Computed values

tetragonal K2MgCl2I2 (space group No. 139), at a pressure of 1.5 GPa
functional: GLLB-SC
theoretical band gap: 6.92 eV

tetragonal Ti3Cu4 (space group No. 139), -2.4% axial strain in the [001] direction
functional: r²SCAN
cell volume per atom: 13.6 Å³/atom
measured: unstrained Ti3Cu4 (I4/mmm): volume 13.86 Å³/atom (diffraction)